Computed values

Compound	Space group	Case	Functional	Remark	Result	experimental value
WMo4As4P	Cm	+0.8% biaxial strain in the (001) plane	GGA-PBE	-	density of states N(E) averaged over approximately E_F ± 0.2 eV 0.450 states/eV per atom	-
Ag5PS4Cl2	Amm2	-1.6% biaxial strain in the (010) plane	HSE06@PBE	-	calculated smallest direct gap 2.827 eV	-
GeSb2Se4	R-3m	-	r²SCAN+rVV10	doubtful	density of states N(E) averaged over approximately E_F ± 0.2 eV 0.328 states/eV per atom	-
spinel Sn3N4	-	-	LDA	-	calculated energy gap 0.63 eV	band gap 1.55 eV (γ, spinel)
SnMgTiTe4	R3m, No. 160	-	rVV10	-	total magnetic moment per atom 0.05 Bohr magnetons per atom	-
alpha-GeS	-	(100) plane strained biaxially by +2.4%	HSE06@PBE	-	calculated smallest direct gap 2.091 eV	unstrained GeS (Pnma): smallest direct gap 1.6 eV (single crystal, room-temperature absorption)
Ti2IrCu	P4/mmm, No. 123	-	MACE-MPA-0 (machine-learned potential)	-	wavenumber of the lowest-lying optical phonon at the Brillouin zone centre (negative if imaginary) 92.25 cm-1	-
Fe3Co2Pt	P-3m1, No. 164	-	GGA-PBEsol	-	formation energy from the elements 0.00 eV per atom	-
HfZrTi2O8	Pmmm, No. 47	(001) plane strained biaxially by -2%	r²SCAN	-	atomic volume 11.2 Å³ per atom	-
W3SnS5Se3	P3m1, No. 156	-4.5% [11-20] uniaxial strain, lateral dimensions fixed	PBE+D3(BJ)	-	density of states N(E) averaged over approximately E_F ± 0.4 eV 0.175 states/eV per atom; E_strain 23.04 meV per atom; σ_uniaxial (tensile > 0) -8.742 GPa	-
Pb2CaFeO4	Pmmm	-	GGA-PBEsol	-	total magnetic moment per atom 0.41 Bohr magnetons per atom	-
Ti2PdCoSi4	Pm, No. 6	P = 3 GPa	GGA-PBEsol	-	atomic volume 13.4 Å³ per atom	-
NaNO2	Imm2, No. 44	uniaxial [010] strain of -1%	GGA-PBE	without LO-TO splitting	maximum zone-center phonon frequency (no LO-TO splitting) 1317 cm-1	unstrained NaNO2 (Imm2): highest zone-centre phonon 1327 cm⁻¹ (powder, Raman)
Li2MnO2F	Cc, No. 9	(001) plane strained biaxially by -1%	GGA-PBEsol	-	atomic volume 8.6 Å³ per atom	-
Ag6BiSbSe6	R3, No. 146	+4.5% shear deformation between [11-20] and [1-100]	GGA-PBE	-	calculated smallest direct gap 1.074 eV	-
Hf3TiN4	Pm-3m, No. 221	(001) plane strained biaxially by -1.5%	PET-OMAD-S (machine-learned potential)	-	E_strain 10.45 meV per atom; mean in-plane stress (negative in compression) -10.84 GPa	-
KOs2S6	Fd-3m, No. 227	-	MACE-MPA-0 (machine-learned potential)	-	atomic volume 23.3 Å³ per atom	-
W2MoN3	Imm2, No. 44	-	SevenNet-0 (machine-learned potential)	-	bulk modulus K 355 GPa	-
Al2InGaO6	P-6m2	-	SevenNet-0 (machine-learned potential)	-	atomic volume 11.2 Å³ per atom	-
Ta2MoCo9	R3m	-	MACE-MPA-0 (machine-learned potential)	-	wavenumber of the lowest-lying optical phonon at the Brillouin zone centre (negative if imaginary) 85.10 cm-1	-
hexagonal Na3Bi	P63/mmc	-	r²SCAN	-	calculated smallest direct gap 0.305 eV	Na3Bi (bilayer (two triple layers), (001) oriented, P63/mmc): band gap 0.41 eV (few layers, film, 2 layers, 5 K, scanning tunnelling spectroscopy)
GaAlN2	R-3m, No. 166	(0001) plane strained biaxially by -2%	GGA-PBEsol	without LO-TO splitting	maximum zone-center phonon frequency (no LO-TO splitting) 711 cm-1	-
ZrTa2Nb2N5	R-3m	-	PET-OMat-S (machine-learned potential)	-	C44 154.3 GPa	-
HgBiO2	P4mm, No. 99	P = 8 GPa	PET-MAD-S 1.6 (machine-learned potential)	-	atomic volume 15.6 Å³ per atom	-
Co2NiSi6	P-3m1, No. 164	(0001) plane strained biaxially by -3.6%	GGA-PBEsol	-	density of states N(E) averaged over approximately E_F ± 0.2 eV 0.236 states/eV per atom; E_strain 34.87 meV per atom; mean in-plane stress (negative in compression) -11.29 GPa	-
Pb2LaNbO6	C2/m, No. 12	-	HSE06@PBE	-	calculated energy gap 3.02 eV	-
LiCaGa	P-6m2, No. 187	(0001) plane strained biaxially by -2.4%	LDA (VWN)	doubtful	density of states N(E) averaged over approximately E_F ± 0.2 eV 0.960 states/eV per atom	-
MnPO3	-	two-dimensional (2D) nanosheet	GGA-PBEsol	not the ground state	largest local magnetic moment (spin contribution) 4.189 μ_B	-
TiSi2O6	C2, No. 5	-	GLLB-SC	-	orientationally averaged effective hole mass (harmonic average) 3.367 m0	-
P2Te3	P21/c	-	PBE+D3(BJ)	-	density of states N(E) averaged over approximately E_F ± 0.4 eV 0.208 states/eV per atom	-
AlNbO4	I41/a, No. 88	-	GGA-PBE	-	ρ 5.156 g/cm³; average nearest-neighbor distance ⟨d_NN⟩ 1.831 Å; lattice parameter along the a axis 4.786 Å; c lattice constant 10.34 Å; mean distance between the aluminum site and the 8 closest atoms 2.228 Å	-
MgMn2F10	C2, No. 5	-	r²SCAN	-	calculated band gap on the k-point mesh, which may exceed the true gap (0 if below 0.1 eV) 1.13 eV	-